DFT results

According to DFT-r2SCAN, CaCuZnGe₂ (I4̄m2) has a ΔE_f of -0.4 eV per atom. According to r2SCAN+rVV10, PbSrPBr (R3m) (uniaxial strain ε = +1.5% along [11̄00]) has a directionally averaged hole effective mass (harmonic mean) of 0.815 m_e, a strain energy of 1.016 meV atom⁻¹ and a uniaxial stress σ (positive in tension) of 0.733 GPa. According to DFT-PBEsol, MgZn₄SSe₄ (R3m) (+1.5% equibiaxial strain in (101̄0)) has a directionally averaged hole effective mass (harmonic mean) of 0.307 m_e, a strain energy of 3.182 meV atom⁻¹ and a half-trace of the in-plane stress tensor (compression negative) of 1.581 GPa. At the DFT-HSE06 level, BaZn₃Si (P4/nmm) shows a theoretical energy gap of 0.0 eV. According to PET-MAD-S 1.6 (machine-learned potential), Y₅ZrZn₆ (Immm) (remark: without LO-TO splitting) has a highest Γ-point phonon frequency of 177 1/cm. According to DFT-HSE06, 1:2 ordered perovskite Ba₃MgTa₂O₉ (pressure: 6 GPa) has a volume per atom of 13 Å^3/atom. Experiment gives Ba3MgTa2O9 (P-3m1) at ambient pressure a volume of 13.65 Å³/atom (diffraction). At the DFT-r2SCAN level, SmMn2Ga2 (I4/mmm) (remark: not the ground state) shows a ΔE_f of -0.3 eV per atom. At the PET-OMAD-S (machine-learned potential) level, RhAlCu₂ (Pmm2) (remark: without LO-TO splitting) shows a highest Γ-point phonon frequency of 329 1/cm. At the DFT-HSE06 level, GdAgS2 (R-3m) shows a theoretical energy gap of 2.8 eV. At the SCAN+rVV10 level, YbMn₂Ge₂ (I4/mmm) (+1.6% equibiaxial strain in (001)) (remark: not the ground state; 4f moments left out) shows a magnetic moment per atom of 1.6 μB/atom. According to DFT-HSE06, Rb₄HfSe₄ (I4̄2m) (+0.75% equibiaxial strain in (001)) has a theoretical E_g^dir of 3.075 eV, a strain energy of 0.377 meV atom⁻¹ and a half-trace of the in-plane stress tensor (compression negative) of 0.172 GPa. According to PET-OMAD-S (machine-learned potential), Hf₂AlN (R3m) has a ΔE_f of -1.1 eV per atom. At the vdW-DF level, CrMn₂I₆ (C2/m) (+0.5% equibiaxial strain in (001)) shows a magnetic moment per atom of 1.6 μB/atom. At the DFT-PBEsol level, CdHg₂ZnTe₄ (R3m) shows a theoretical energy gap of 0.0 eV. According to DFT-PBEsol, SrMnPb (P4/nmm) (remark: not the ground state) has an average DOS within approximately ±0.2 eV of the Fermi level of 0.830 states/eV per atom, a spin polarisation near the Fermi level of -29.86 %, a G_H of 21.71 GPa, a Young's modulus E in the Hill approximation of 54.62 GPa, an elastic modulus C11 of 78.29 GPa and an elastic modulus C12 of 13.69 GPa. According to LAK, Sr₂Pt₃AuGa₄ (P4̄m2) (+2% equibiaxial strain in (001)) has an average DOS within approximately ±0.2 eV of the Fermi level of 0.444 states/eV per atom.